DFT results

## NiVP2O8 [P21/m]
PBE+U results
a: 4.849 Å
b lattice parameter: 5.874 Å
unit-cell parameter c: 9.841 Å
conventional unit-cell parameter β: 91.40 °

## Cr2VWMn4 [R-3m], +0.75% biaxial strain in the (0001) plane
PBEsol results
DOS within ~0.2 eV of E_F: 1.334 states/eV per atom
strain-induced change in total energy: 1.579 meV/atom
avg. in-plane stress (+ = tension): 3.002 GPa

## molybdenum diselenide, 2D sheet, +1% biaxial strain in its plane
HSE06@PBE results
theoretical minimum direct energy gap: 1.958 eV

## SiGe5P8 [Pm], at 4 GPa
PBE results
theoretical E_gap: 0.0 eV

## Mn2STe [Pm]
PBEsol results
remark: doubtful: the gap is so narrow that the bands may be inverted
directionally averaged hole effective mass (harmonic mean): 0.695 m_0

## perovskite MgGeO3 [Pnma], -0.5% biaxial strain in the (001) plane
PBEsol results
strain-induced change in total energy: 0.734 meV/atom
avg. in-plane stress (+ = tension): -2.145 GPa

## HfWAg2S4 [P3m1], at 1 GPa
PBE results
mean atomic volume: 19 Å³ per atom

## PbSrHf2O6 [Fm-3m]
SevenNet-l3i5+D3(BJ) (machine-learned potential) results
shear modulus (VRH average): 92.20 GPa
Young's modulus (Voigt–Reuss–Hill average): 234.2 GPa
total-energy difference E − E_P4/mmm: -3.13 meV/atom
VRH Poisson's ratio: 0.270
polycrystalline longitudinal sound velocity: 5.758 km s⁻¹
transverse wave speed c_T in a polycrystalline solid: 3.232 km s⁻¹

## ZrMoSn2S4Se4 [P3m1]
LDA results
DOS within ~0.4 eV of E_F: 0.408 states/eV per atom

## KBiHf2O6 [Fm-3m]
r²SCAN results
remark: doubtful: it includes the strain energy of another functional's geometry
ΔH_f: -2.8 eV/atom

## ScMn6Sn3Si3 [P-6m2], +2.4% biaxial strain in the (0001) plane, other dimensions held
PET-OMat-S (machine-learned potential) results
strain-induced change in total energy: 15.15 meV/atom
avg. in-plane stress (+ = tension): 6.167 GPa

## δ′-NbN [P63/mmc], started as NiAs type
BLYP results
mean atomic volume: 12 Å³ per atom
observed: volume = 10.55 Å³/atom (diffraction)